formula & symmetry & system & functional & remark & result & measured \\
\hline
orthorhombic tridymite (SiO2) & C2221 & +2.4% uniaxial strain along [100], other dimensions held & non-SCC DFTB (tight binding) & - & strain-induced change in total energy 1.517 meV per atom; longitudinal stress in uniaxial tension (+) or compression (−) 1.491 GPa & - \\
Zr3GeO8 & I-42m & - & PET-OMat-S+D3(BJ) (machine-learned potential) & - & mean atomic volume 11.0 Å3/atom & volume = 10.91 Å³/atom (diffraction) \\
Sn$_{5}$Ni$_{3}$Er$_{2}$ & No. 72 & - & DFT-PBE & - & mean atomic volume 20.6 Å3/atom & - \\
Ga$_{2}$CuInO$_{4}$ & No. 187 & - & MACE-MPA-0+D3(BJ) (machine-learned potential) & without LO-TO splitting & top zone-centre optical mode 689 cm-1 & - \\
Ag$_{2}$TaW & No. 44 & under an applied pressure of 12 GPa & DFT-PBEsol & doubtful: the cells may differ in a second way, such as a distortion that only some of them made, so their differences needn't come from the stated change & lattice parameter a 2.684 Å; b lattice parameter 4.928 Å; lattice parameter c 9.606 Å; crystallographic density D$_{x}$ 15.18 g/cm3; average nearest-neighbor distance ⟨d$_{NN}$⟩ 2.684 Å; min. Ag–1NN distance 2.684 Å & - \\
GeTiO3 & I4/m & at 0.5 GPa & PET-MAD-S 1.6 (machine-learned potential) & - & mean atomic volume 14.0 Å3/atom & - \\
NiPtPd$_{2}$Fe$_{4}$ & No. 12 & in the Fe$_{4}$Co$_{2}$PtNi lattice & DFT-PBEsol & - & computed E$_{gap}$ 0.00 eV & - \\
rock salt ZrN & No. 225 & -1% (001) biaxial strain & PET-MAD-S 1.6 (machine-learned potential) & without LO-TO splitting & top zone-centre optical mode 499 cm-1 & - \\
Ge$_{9}$Si$_{5}$ & No. 160 & - & DFT-PBEsol & - & computed E$_{gap}$ 0.37 eV & - \\
W2Ti2SeSTe6 & Pm & -0.75% biaxial strain in the (001) plane & rev-vdW-DF2 & - & lattice parameter a 6.065 Å; b lattice parameter 3.492 Å; lattice parameter c 13.94 Å; crystallographic density D$_{x}$ 7.540 g/cm3; average nearest-neighbor distance ⟨d$_{NN}$⟩ 2.611 Å; min. Te–1NN distance 2.729 Å & - \\
cubic SrTiO3 & Pm-3m & - & DFT-PBEsol & - & computed lowest direct bandgap 2.141 eV & smallest direct gap = 3.75 eV (perovskite, ellipsometry) \\
W$_{2}$Ti & No. 65 & -0.75% (001) biaxial strain & DFT-PBE & - & electronic density of states near the Fermi level (within about 0.2 eV) 0.959 states/eV per atom; strain-induced change in total energy 2.148 meV per atom; mean in-plane stress (negative in compression) -2.612 GPa & - \\
ordered RbCaCl$_{2.5}$Br$_{0.5}$ & No. 65 & - & DFT-PBEsol & without LO-TO splitting & top zone-centre optical mode 279 cm-1 & - \\
ordered Hf$_{0.25}$Zr$_{0.75}$Se$_{2}$ & No. 164 & - & r2SCAN+rVV10 & - & lowest optical phonon frequency at Γ (imaginary shown as negative) 59.74 cm-1 & - \\
WTaSe$_{4}$ & - & nanosheet, +2% in-plane uniaxial strain perpendicular to the shortest lattice vector, other dimensions fixed & DFT-PBE & - & work function 5.33 eV & - \\
Na4SrCS & P-6m2 & - & SevenNet-l3i5 (machine-learned potential) & without LO-TO splitting & top zone-centre optical mode 275 cm-1 & - \\
ordered Mg$_{0.75}$Zn$_{0.25}$O & No. 221 & +2% (001) biaxial strain, out-of-plane dimension fixed & rigid-ion Morse (force field) & without LO-TO splitting & top zone-centre optical mode 632 cm-1 & - \\
In$_{2}$NP & No. 187 & - & rev-vdW-DF2 & - & mean atomic volume 21.8 Å3/atom & - \\
NbNBr & No. 31 & ε_[100] = +1%, uniaxial & DFT (LDA) & - & electronic density of states near the Fermi level (within about 0.2 eV) 0.463 states/eV per atom & - \\
FePtNi6 & P4/mmm & - & RPBE & - & mean atomic volume 12.0 Å3/atom & - \\
ZrSr$_{2}$O$_{4}$ & No. 139 & in the Sr$_{2}$VO$_{4}$ lattice & WC & - & computed lowest direct bandgap 3.486 eV & - \\
ordered Ga$_{1.5}$Al$_{0.5}$NP & No. 35 & +3.6% (001) biaxial strain & DFT-PBEsol & - & lattice parameter a 7.264 Å; b lattice parameter 7.291 Å; lattice parameter c 4.742 Å; crystallographic density D$_{x}$ 4.313 g/cm3; average nearest-neighbor distance ⟨d$_{NN}$⟩ 2.096 Å; min. N–1NN distance 1.976 Å & - \\
FeSiO$_{3}$ & No. 15 & magnetic moments reversed on every other (001) plane & DFT-PBEsol & - & net magnetization 0.00 μB per atom & - \\
anatase HfO2 & I41/amd & - & DFT-PBE & - & relative total energy (P21/c phase taken as zero) -4.99 meV per atom & - \\
IrPbAs$_{2}$ & No. 160 & under an applied pressure of 4 GPa & DFT-PBE & - & electronic density of states near the Fermi level (within about 0.2 eV) 0.468 states/eV per atom; avg. Fermi velocity v$_{F}$ 5.500 10⁵ m/s & - \\
cubic perovskite YAlO3 & Pm-3m & at 5 GPa & DFT-r2SCAN & - & lattice parameter a 3.655 Å; crystallographic density D$_{x}$ 5.574 g/cm3; average nearest-neighbor distance ⟨d$_{NN}$⟩ 1.979 Å; min. Y–1NN distance 2.584 Å; maximum first-shell bond length around yttrium 2.584 Å; ΔV/V$_{0}$ -2.109 % & YAlO3 (orthorhombic, Pnma): density = 5.35 g/cm³ (single crystal, undoped) \\
ordered Ga$_{0.8}$Al$_{0.2}$As$_{0.8}$Sb$_{0.2}$ & No. 44 & - & DFT-PBE & - & mean atomic volume 24.9 Å3/atom & - \\
ordered Sn$_{0.5}$Ge$_{0.5}$O$_{2}$ & No. 216 & in the TiGeO$_{4}$ lattice & PBE0 & - & computed E$_{gap}$ 5.18 eV & - \\
TeSe$_{5}$ & No. 1 & ε_[001] = -2%, uniaxial & DFT-PBEsol & - & lattice parameter a 4.086 Å; b lattice parameter 6.662 Å; lattice parameter c 6.534 Å; crystallographic density D$_{x}$ 5.742 g/cm3; average nearest-neighbor distance ⟨d$_{NN}$⟩ 2.486 Å; min. Se–1NN distance 2.444 Å & - \\
LaYAl2O6 & I-42m & - & TPSS & - & computed lowest direct bandgap 3.724 eV & - \\
B$_{2}$Al$_{5}$P$_{2}$As$_{5}$ & No. 160 & - & GFN1-xTB (tight binding) & - & bulk modulus B 85 GPa & - \\
alpha-SnCsI$_{3}$ & - & - & DFT-PBE & - & crystallographic density D$_{x}$ 4.192 g/cm3; average nearest-neighbor distance ⟨d$_{NN}$⟩ 3.413 Å; lattice parameter a 6.304 Å; average distance from the Sn site to its 6 nearest neighbors 3.152 Å & a = 6.219 Å (α, cubic perovskite, high-temperature phase, stable above 426 K) \\